DFT results

[r2SCAN+rVV10] ZrTiSnS6 in P3m1, Ga substituting for Ti, 1 in 4 (remark: doubtful: the moment doesn't fit the electron count, so bands are partly filled on this k-mesh): computed largest Eg near the Fermi energy = 0.208 eV, computed electronic gap between occupied and empty levels = 0.000 eV
[r2SCAN0] F4IrO2Rb2 in C2/m, #12, Se(O) center, 1/8 substitution (remark: doubtful): computed largest Eg near the Fermi energy = 2.719 eV
[HSE06] potassium thallium chloride KTlCl2 in R-3m, #166: computed largest Eg near the Fermi energy = 4.680 eV, computed electronic gap between occupied and empty levels = 4.680 eV
[vdW-DF-cx] molybdenum selenide Mo3Se4 in R-3, #148, C(Se) center (3-fold site), 1/16 substitution: computed largest Eg near the Fermi energy = 0.849 eV, computed electronic gap between occupied and empty levels = 0.047 eV [measured: undoped Mo3Se4 (Chevrel phase, R-3): band gap = 0 eV (a metal, no gap)]
[mBEEF] magnesium arsenide MgAs2 in I4122, #98, Li(Mg) center, 1/16 substitution: computed largest Eg near the Fermi energy = 1.415 eV, computed electronic gap between occupied and empty levels = 0.000 eV
[TM] SSe in P212121, #19, As(S) center (site 2 of 2), 1/16 substitution: computed largest Eg near the Fermi energy = 0.857 eV, computed electronic gap between occupied and empty levels = 0.261 eV
[DSH] LN-type O3TiZn: computed largest Eg near the Fermi energy = 5.390 eV, computed electronic gap between occupied and empty levels = 5.390 eV [measured: O3TiZn (R-3): band gap = 3.1 eV]
[M06-SX] CaTi2O4-type Al2MgO4, Mo(Mg) center, 1/6 substitution (remark: doubtful): computed largest Eg near the Fermi energy = 3.298 eV
[HISS] zinc molybdenum fluoride ZnMoF6, Fe(Mo) center in a sheet, 1/4 substitution (remark: doubtful): computed largest Eg near the Fermi energy = 1.829 eV
[HSE06] GeLiSe2 in P-1, #2, Te(Se) center (site 3 of 6), 1/24 substitution: computed largest Eg near the Fermi energy = 1.800 eV, computed electronic gap between occupied and empty levels = 1.800 eV [measured: undoped GeLiSe2 (P-1): band gap = 2.08 eV (UV-visible-NIR diffuse reflectance)]
[HISS] CaGe2MnO7 in C2, #5, F(O) center (site 2 of 4), 1/21 substitution: computed largest Eg near the Fermi energy = 3.677 eV, computed electronic gap between occupied and empty levels = 3.677 eV, total spin magnetic moment of the cell = 10 Bohr magnetons, maximum local spin moment = 3.475 Bohr magnetons
[DSH] lithium oxide Li2O in Pnma, #62, Fe(Li) center (3-fold site), 1/16 substitution (remark: doubtful): computed largest Eg near the Fermi energy = 4.245 eV [measured: undoped Li2O (Fm-3m): band gap = 8.0 eV (single crystal)]
[DD-RSH-CAM] Cs3GeF7 in P4/mbm, neutral Cs vacancy (6-fold site), 44-atom cell: computed largest Eg near the Fermi energy = 6.878 eV, computed electronic gap between occupied and empty levels = 2.586 eV, total spin magnetic moment of the cell = 1 Bohr magnetons, maximum local spin moment = 0.472 Bohr magnetons
[HSE06+D3(BJ)] Cl4NV in P-1, #2, Si(N) center, 1/6 substitution: computed largest Eg near the Fermi energy = 2.180 eV, computed electronic gap between occupied and empty levels = 2.180 eV, total spin magnetic moment of the cell = 3 Bohr magnetons
[GW (G0W0@HSE06)] Ba6ZrO8 in I4/mmm: computed largest Eg near the Fermi energy = 4.144 eV, computed electronic gap between occupied and empty levels = 4.144 eV
[r2SCANh] ordered In0.5Ga0.5S0.5Se0.5 in C2/m, #12, Al(Ga) center, 1/6 substitution: computed largest Eg near the Fermi energy = 1.986 eV, computed electronic gap between occupied and empty levels = 1.986 eV
[GW (G0W0@PBE)] SSeSn in P3m1, #156, Se(S)^0 center (site 3 of 4), 36 atoms/cell: computed largest Eg near the Fermi energy = 1.068 eV, computed electronic gap between occupied and empty levels = 1.068 eV [measured: SSeSn (alloy, P-3m1): band gap = 1.59 eV (nanostructure, diffuse reflectance)]
[rVV10] mercury bismuth oxide Hg7BiO8 in Cm, #8, closely spaced dopants (remark: doubtful): computed largest Eg near the Fermi energy = 0.519 eV
[HSE06] ordered Cd0.5Hg0.5S0.5Te0.5 in I212121, #24, V(Hg)^0 center, 32 atoms/cell: computed largest Eg near the Fermi energy = 0.797 eV, computed electronic gap between occupied and empty levels = 0.000 eV
[WC] F2I2O6Sn, P(O) center (site 1 of 3) in a sheet, 1/18 substitution: computed largest Eg near the Fermi energy = 1.307 eV, computed electronic gap between occupied and empty levels = 1.307 eV
[HSE06] ordered In0.2Ga0.4Al0.4Sb in Cm, #8: computed largest Eg near the Fermi energy = 1.127 eV, computed electronic gap between occupied and empty levels = 1.127 eV
[HSE06] thortveitite-type In2O7Si2, Mn(In) center, 1/6 substitution: computed largest Eg near the Fermi energy = 3.246 eV, computed electronic gap between occupied and empty levels = 3.246 eV, total spin magnetic moment of the cell = 4 Bohr magnetons, maximum local spin moment = 3.546 Bohr magnetons
[PBEsol] ordered Mg0.2Cd0.8S in Cm, #8, Cl(S) center (site 2 of 5), 1/15 substitution (remark: doubtful: the moment doesn't fit the electron count, so bands are partly filled on this k-mesh): computed largest Eg near the Fermi energy = 0.986 eV, computed electronic gap between occupied and empty levels = 0.000 eV
[B1WC] AuBa2ClO2 in R-3m, #166, V(Ba)^0 center, 42 atoms/cell: computed largest Eg near the Fermi energy = 2.733 eV, computed electronic gap between occupied and empty levels = 0.497 eV, total spin magnetic moment of the cell = 2 Bohr magnetons, maximum local spin moment = 0.279 Bohr magnetons
[HSE06] B5PAs2Sb2 in Imm2, neutral Sb vacancy (site 1 of 2), 50-atom cell: computed largest Eg near the Fermi energy = 0.745 eV, computed electronic gap between occupied and empty levels = 0.000 eV
[HSE06] tin germanide SnGe6 in P-1, #2: computed largest Eg near the Fermi energy = 0.244 eV, computed electronic gap between occupied and empty levels = 0.244 eV
[r2SCAN+D3(BJ)] ordered In2S1.5Se1.5 in Cm, #8, Br(Se) center (site 2 of 3), 1/9 substitution: computed largest Eg near the Fermi energy = 1.114 eV, computed electronic gap between occupied and empty levels = 0.000 eV
[r²SCAN] BaPbTi2O6 in Amm2: computed largest Eg near the Fermi energy = 2.271 eV, computed electronic gap between occupied and empty levels = 2.271 eV
[rev-vdW-DF2] Sn7GeO8 in P4mm, Al substituting for Sn (site 3 of 5), 1 in 14: computed largest Eg near the Fermi energy = 0.652 eV, computed electronic gap between occupied and empty levels = 0.000 eV
[HSE06] O5Sc2Si in I41/amd, #141, V(Si)^0 center, 32 atoms/cell (remark: doubtful): computed largest Eg near the Fermi energy = 2.837 eV
[SG4] Al2B2CaO7 in R32, #155: computed largest Eg near the Fermi energy = 4.903 eV, computed electronic gap between occupied and empty levels = 4.903 eV
[HSE06+D3(BJ)] ordered Ga0.875Al0.125Te0.5Se0.5 in P3m1, #156, V(Ga)^0 center (site 6 of 7), 48 atoms/cell (remark: doubtful: a label or description may not fit the structure that was computed): computed largest Eg near the Fermi energy = 0.419 eV, computed electronic gap between occupied and empty levels = 0.000 eV